DFT results

When a (010)-oriented surface of BaCo2Ga5 [Immm] (10.3-Å-thick slab) is calculated with N12 (remark: doubtful: it includes the strain energy of another functional's geometry), the E_surf is 1.2 J m⁻². When a (010)-oriented surface of CdHg2Te3 [Cc] (20.7-Å-thick slab) is calculated with Stillinger-Weber (force field), the E_surf is 0.5 J m⁻². We ran HSE06 on Ba2CaB2Se5S [P1] and found that its mixing energy relative to Ba2CaB2S6 and Ba2CaB2Se6 in the C2/m structure is 1.502 meV per atom. When a (010)-oriented surface of In2GaP2As [Cm] (8.2-Å-thick slab) is calculated with HSE03, the calculated smallest direct gap is 1.806 eV. We ran WC on a (010)-oriented surface of Ta5Ru [Cmmm] (6.8-Å-thick slab) and found that its DOS within ~0.2 eV of E_F is 1.069 states/eV per atom. When a neutral gold antisite on the silver site in AuAgCuIn3 [C2/m] (36-atom simulation cell) is calculated with r2SCAN+rVV10, the DOS within ~0.4 eV of E_F is 0.319 states/eV per atom. We ran r2SCAN on the neutral nitrogen interstitial in Nb2Ti3C5 [R-3m] (supercell size: 40 atoms, reference: pure elements) and found that its formation enthalpy is 3.5 eV. When a (110)-oriented surface of CoNiCu3Al5 [P4mm] (6.2-Å-thick slab) is calculated with PBEsol, the WF is 4.8 eV. When a neutral nickel vacancy (site 1 of 3) in Ca2Ni4CuGe3 [P-4m2] (supercell size: 30 atoms, reference: pure elements) is calculated with r2SCAN, the formation enthalpy is 0.9 eV. We ran EV93 on AuAg15In4 [P4/mmm] and found that its DOS within ~0.4 eV of E_F is 0.299 states/eV per atom. We ran LDA+SOC on a (0001)-oriented surface of IrZn2Ge [P6_3/mmc] (4.1-Å-thick slab) and found that its E_surf is 1.5 J m⁻². We ran PBEsol on Al3B2As5 [Imm2] and found that its bulk modulus K is 90 GPa. When Sr substituting for Ba in LiBaAs [P-6m2] (1 in 8) is calculated with HSE06 (remark: doubtful: it includes the strain energy of another functional's geometry), the substitution energy is 0.1 eV. When a (101)-oriented surface of Hf4CuGa [P4/mcc] (8.1-Å-thick slab) is calculated with optB88-vdW, the WF is 3.9 eV. When TaNb4Si3 [I4/mcm] is calculated with PET-OMat-S (machine-learned potential), the bulk modulus K is 185 GPa. When Sr substituting for K in KNaLi2S2 [P4mm] (1 in 4) is calculated with LDA (remark: doubtful: it includes the strain energy of another functional's geometry), the substitution energy is 0.5 eV. When a neutral cobalt vacancy in Mo2Ru3Co3 [P-6m2] (supercell size: 24 atoms, reference: pure elements) is calculated with r2SCAN (remark: doubtful: the cells may be in different spin or electronic states, so their differences needn't come from the stated change), the formation enthalpy is 2.1 eV. We ran vdW-DF-C09 on Ba2CdP2 [Cmc2_1] and found that its calculated energy gap is 0.6 eV. When Cs3AuGe4 (Pmmn) is measured, the volume is 35.69 Å³/atom (diffraction). When Cs3AuGe4 [Pmmn] is calculated with r2SCAN+D3(BJ)-ATM, the volume per atom is 36 Å^3/atom. When copper at the palladium position (site 3 of 3) in Fe6CoPd3Ni2 [P4mm] (16.7% Cu substitution) is calculated with LDA, the DOS within ~0.4 eV of E_F is 1.012 states/eV per atom, the electron spin polarization in an energy window around E_F is -54.46 %, the total spin moment m_s of the cell is 39.91 μB and the largest local spin magnetic moment μ_spin is 2.746 μB. We ran RS-DDH on Nb2S9 [P-1] and found that its calculated largest E_g near the Fermi energy is 2.150 eV and its calculated E_gap (HOMO-LUMO) is 2.150 eV. When MgPb3S4 [R-3m] is calculated with PBEsol, the VRH shear modulus G is 31.86 GPa, the Young's modulus (Voigt–Reuss–Hill average) is 81.91 GPa, the C11 is 97.91 GPa, the C12 is 41.30 GPa and the C13 is 49.00 GPa. We ran revTPSS on Mg6SiCTe2 [Fm-3m] and found that its calculated energy gap is 0.8 eV. We ran r2SCAN+SOC on the (100) surface of Mg2LaPt2 [I4/mmm] (6.1 Å film) (remark: doubtful: it includes the strain energy of another functional's geometry) and found that its E_surf is 1.2 J m⁻².